First-principles data

With HSE06, on the structure from PBE0, of the electrons alone, at long wavelengths, we obtain for Li2SiF6 (space group #149) a n (HSE06) of 1.369 and a Δn (HSE06) of 0.013.
With a fit to the RPA's screening (on r²SCAN's bands), we obtain for Al3GaP4 (space group #4) an inverse range of the dielectric screening of 1.22 Å⁻¹.
With r²SCAN+rVV10, we obtain for LaNa2SbSe4 (space group #10) a calculated band gap of 1.29 eV.
With r²SCAN+D4, we obtain for GaI3 (space group #14) an average volume per atom of 41.7 Å3/atom. In the lab, it shows a volume of 41.08 Å³/atom (diffraction).
With DFT-r2SCAN, we obtain for Ni2O(OH)3 (space group C2/m) an E_f of -1.06 eV per atom.
With DFT-PBE, we obtain for LiCuMoO4 (space group I-4) an average volume per atom of 14.1 Å3/atom.
With r²SCAN+U, we obtain for VCrCa2O6 (space group #4) an average volume per atom of 11.0 Å3/atom.
Calculations on VLiRb2Cl6 (space group #166) with DFT-r2SCAN yield an E_f of -2.02 eV per atom.
Calculations on ErPd2Bi (space group Fm-3m) with the learned potential PET-OMat, at its own relaxed structure and not DFT's yield a volume V from ML-potential-only geometry optimization of 20.74 Å3/atom, an energy of formation from structural optimisation using only a machine-learning force field of -0.699 eV per atom and a ML-predicted energy above hull at the ML-relaxed geometry of 102 meV atom⁻¹.
With DFT-r2SCAN, we obtain for HgMoO4 (space group C2/c) a calculated band gap of 2.58 eV.
Calculations on Fe2RhSi (space group F-43m) (double counting: fixed, kelvin: 1200) with PBEsol+DMFT at 1200 K with a fixed double counting, paramagnetic yield a charge gap of the paramagnetic DMFT solution of 0.0 eV, a largest screened local moment along one axis from paramagnetic DMFT of 2.6 μ_B and a largest DMFT instantaneous on-site magnetic moment (z component) of 2.82 μ_B.
With r²SCAN+rVV10, we obtain for AlSeCl7 (space group #160) a magnetization M of 0.00 μB per atom.
Calculations on V2BiGdO8 (space group #82) with DFT-r2SCAN (remark: the magnetic order is undecided) yield a largest atomic magnetic moment of 6.89 μ_B, a magnetic polarization J of 0.55 T and an energy change from FM to the most stable non-FM ordering of 0.0 meV per magnetic atom.
Calculations on MnFe2O2F4 (space group P42/mnm) with HSE06+D3 yield a calculated E_g (direct) of 2.36 eV and a density of 4.45 g/cm3.
Calculations on FeMnBO4 (space group #62) with DFT-r2SCAN yield a largest atomic magnetic moment of 3.97 μ_B, a magnetic polarization J of 0.00 T and an energy change from FM to the most stable non-FM ordering of -196 meV per magnetic atom.
Calculations on PdPbCs2Cl6 (space group #225) with r²SCAN+rVV10 yield a magnetization M of 0.00 μB per atom.